Ti2WZn [Fm-3m] by PET-OMat-S (machine-learned potential) -> volume per atom 15.8 Å3/atom
CsKNb2O6 [R3m, rhombohedral] by r2SCAN+D3(BJ)-ATM -> volume per atom 14.0 Å3/atom
AgCu7 [P4/mmm, tetragonal] by r2SCAN+rVV10 -> volume per atom 12.0 Å3/atom
NbRuAs [F-43m, cubic] by OFR2 -> volume per atom 17.2 Å3/atom
FePt [Amm2] by OFR2 -> volume per atom 13.7 Å3/atom; vs expt.: FePt (P4/mmm): volume 13.70 Å³/atom (diffraction)
Ag2Li2SrP2 [R-3m, rhombohedral] by PBEsol -> volume per atom 18.0 Å3/atom
Ge4SSeTe2 [R3m, rhombohedral] by rev-vdW-DF2 -> volume per atom 25.6 Å3/atom
AgCuGa4 [P4/mmm, tetragonal] by PET-OMAD-S (machine-learned potential) -> volume per atom 17.3 Å3/atom
Si4GeSn3 [P2, monoclinic], uniaxial strain ∥ [001]: -1.2% by GFN1-xTB (tight binding) -> volume per atom 24.7 Å3/atom
wurtzite zinc selenide, uniaxial strain ∥ [11-20]: -0.5% by PBEsol+U -> volume per atom 22.5 Å3/atom; vs expt.: unstrained ZnSe (P63mc): volume 22.39 Å³/atom (diffraction)
Ag2CuAl [Pmmm, orthorhombic] by MACE-MPA-0 (machine-learned potential) -> volume per atom 15.6 Å3/atom
TiS2Br2 [C2/m] by r2SCAN+D3(BJ) -> volume per atom 24.0 Å3/atom